First-principles data

α-SnO (space group P4/nmm), Sb substituting for Sn, 6.25% Sb
functional: LDA
mean density of states in a window of roughly ±0.4 eV centred on EF: 0.062 states/eV per atom

tantalum niobium vanadium carbide Ta3Nb2VC3 (space group P3m1), scandium-on-niobium substitution (site 1 of 2), substitution level 1/8
functional: r²SCAN
mean density of states in a window of roughly ±0.4 eV centred on EF: 0.402 states/eV per atom

tantalum molybdenum sulfide TaMoS4 (space group P-6m2), bromine-on-sulfur substitution (next to 3 Ta), substitution level 1/16
functional: rev-vdW-DF2
mean density of states in a window of roughly ±0.4 eV centred on EF: 0.243 states/eV per atom

face-centered cubic platinum
functional: PBEsol
remark: doubtful
mean density of states in a window of roughly ±0.4 eV centred on EF: 1.520 states/eV per atom

niobium zirconium tin oxide Nb2ZrSnO8 (space group I-42m)
functional: PBEsol
mean density of states in a window of roughly ±0.4 eV centred on EF: 0.413 states/eV per atom

platinum aluminum phosphide Pt5AlP (space group P4/mmm), neutral aluminum vacancy, 28-atom supercell
functional: PBEsol
remark: doubtful
mean density of states in a window of roughly ±0.4 eV centred on EF: 0.349 states/eV per atom

MnNi2In (space group Fm-3m)
functional: r²SCAN
mean density of states in a window of roughly ±0.4 eV centred on EF: 0.560 states/eV per atom
spin polarization around the Fermi energy: -43.36 %
maximum atom-resolved spin moment: 3.928 Bohr magnetons
lab value: ordered moment 3.7 μB (for Mn, 15 K, XMCD)

TiZrCN (space group P4mm), Cl substituting for C (next to 5 Ti and 1 Zr), 1 in 8
functional: r²SCAN
mean density of states in a window of roughly ±0.4 eV centred on EF: 0.323 states/eV per atom

AlGaPSb (space group R3m), arsenic-on-phosphorus substitution, substitution level 1/7
functional: PBEsol
mean density of states in a window of roughly ±0.4 eV centred on EF: 0.053 states/eV per atom

WNbSe3Te (space group P3m1)
functional: r²SCAN
remark: doubtful
mean density of states in a window of roughly ±0.4 eV centred on EF: 0.451 states/eV per atom

intermetallic NbW3Mo3 (space group R3m)
functional: PBEsol
mean density of states in a window of roughly ±0.4 eV centred on EF: 0.471 states/eV per atom

V2Si3C5 (space group P3m1)
functional: optB86b-vdW
mean density of states in a window of roughly ±0.4 eV centred on EF: 0.400 states/eV per atom
spin polarization around the Fermi energy: 0.84 %
maximum atom-resolved spin moment: 0.019 Bohr magnetons

intermetallic Ru3RhAl4 (space group Im-3m)
functional: r²SCAN
mean density of states in a window of roughly ±0.4 eV centred on EF: 0.601 states/eV per atom

strontium titanium niobium oxide Sr2TiNbO6 (space group I4/m), yttrium-on-strontium substitution, 12.5% Y doping
functional: PBE
mean density of states in a window of roughly ±0.4 eV centred on EF: 0.256 states/eV per atom

Pt5SSe7Te2 (space group Cm), Cl substituting for Se (site 7 of 7), 14.3% Cl
functional: optB88-vdW
mean density of states in a window of roughly ±0.4 eV centred on EF: 0.345 states/eV per atom

molybdenum chromium nitride Mo3CrN4 (space group P-3m1), neutral oxygen interstitial defect, 32-atom supercell
functional: PBE
mean density of states in a window of roughly ±0.4 eV centred on EF: 0.454 states/eV per atom
spin polarization around the Fermi energy: 2.76 %
net spin magnetic moment per cell: 0.173 Bohr magnetons
maximum atom-resolved spin moment: 1.626 Bohr magnetons

intermetallic InGa2Bi3 (space group P3m1)
functional: revPBE
remark: doubtful
mean density of states in a window of roughly ±0.4 eV centred on EF: 0.136 states/eV per atom

niobium tungsten selenide NbWSe4 (space group P-3m1)
functional: GFN1-xTB (tight binding)
remark: doubtful: it relaxed to a cell whose proportions differ from the given one's by over 8%
mean density of states in a window of roughly ±0.4 eV centred on EF: 0.580 states/eV per atom

beta-W-type InNb3
functional: SCAN
mean density of states in a window of roughly ±0.4 eV centred on EF: 1.234 states/eV per atom

intermetallic LaSn2Pb (space group P4/mmm)
functional: rev-vdW-DF2
mean density of states in a window of roughly ±0.4 eV centred on EF: 0.537 states/eV per atom
G_Hill: 21.27 GPa
Young's modulus E in the Hill approximation: 55.92 GPa
maximum zone-centre vibrational frequency of the computational cell: 127.7 cm^-1
enthalpy of mixing ΔH_mix from the Pm-3m end members LaPb3 and LaSn3: 2.642 meV per atom
Poisson's ratio (Hill): 0.315

tantalum molybdenum nitride TaMoN2 (space group P3m1)
functional: PBEsol
mean density of states in a window of roughly ±0.4 eV centred on EF: 0.321 states/eV per atom

Hf3Zr4C2N5 (space group I4mm), O substituting for N (next to 1 Hf and 5 Zr), 10% O
functional: PBEsol
mean density of states in a window of roughly ±0.4 eV centred on EF: 0.284 states/eV per atom

W2MoSi6 (space group Fmmm)
functional: r²SCAN
mean density of states in a window of roughly ±0.4 eV centred on EF: 0.096 states/eV per atom

Ti2HfCN2 (space group I4/mmm), Se substituting for N, 1 in 10
functional: LDA
mean density of states in a window of roughly ±0.4 eV centred on EF: 0.317 states/eV per atom